DFT results

r²SCAN predicts that RuInO4 (space group P21/c) has a ρ_calc of 6.61 g cm⁻³, a decomposition energy ΔE_d (compound minus competing phases) of 5 meV per atom and a cohesive energy (E_coh) of 4.71 eV/atom.
r²SCAN predicts that Pd3Ca2 (space group Immm) has a cell volume per atom of 20.9 Å³ per atom.
r²SCAN+rVV10 gives SnHgAg2Te4 (space group I-42m) a cell volume per atom of 33.3 Å³ per atom.
HSE06 gives ZrCs2O3 (space group Cmcm) a cell volume per atom of 21.9 Å³ per atom.
r²SCAN predicts that hexagonal PbPt has a cell volume per atom of 22.3 Å³ per atom. Experiment gives it a volume of 21.49 Å³/atom (diffraction).
r²SCAN gives MnLa16O16Se3S8 (space group Fmm2) (remark: the magnetic order is undecided) a total magnetic moment per atom of 0.11 Bohr magnetons per atom.
r²SCAN+U predicts that a neutral O vacancy in Ca4Ti4O11 (space group P1) has a change in total supercell magnetisation on introducing a vacancy of 0.00 Bohr magnetons.
r²SCAN predicts that Pb2Pd3Te (space group Cmcm) has a shear modulus of elasticity of 24 GPa and a tensile modulus of 65 GPa.
PET-MAD, on structures that it relaxed and DFT didn't predicts that the (100) facet of Cr4GaS8 (space group F-43m) (remark: on (100), nearest to S) has a machine-learned force field (MLFF) energy of side-by-side CH4 dissociation products at MLFF-optimized geometries of 1.30 eV.
HSE06+D3 predicts that InZnAgTe3 (space group C2221) has a cell volume per atom of 30.6 Å³ per atom.
r²SCANh gives In31BiN32 (space group Pm-3m) a calculated E_gap of 0.72 eV.
r²SCAN gives Ag4CuLa5 (space group P4/mmm) a ρ_calc of 7.30 g cm⁻³, a decomposition energy ΔE_d (compound minus competing phases) of 19 meV per atom, a cohesive energy (E_coh) of 3.73 eV/atom and a density of states at the Fermi level of 0.78 per eV per atom.
r²SCAN gives the (13-1) facet of Al12Sc11LaN24 (space group Pm) a surface formation energy of 1.60 J/m².
the study of a defect (r²SCAN, against HSE06's band edges, with one trapped carrier's self-interaction removed) gives Ge on V's site in SnV4O12 (space group C2) a defect formation enthalpy at mid-gap E_F under the growth conditions most favourable to the defect of 1.49 eV.
r²SCAN gives AlGeO3 (space group P-31m) an electronic dielectric permittivity ε_el (r2SCAN meta-GGA) of 3.30.
r²SCAN predicts that CoGa6Sn2 (space group P-62m) has a ρ_calc of 7.01 g cm⁻³, a decomposition energy ΔE_d (compound minus competing phases) of 125 meV per atom, a cohesive energy (E_coh) of 3.10 eV/atom and a density of states at the Fermi level of 0.32 per eV per atom.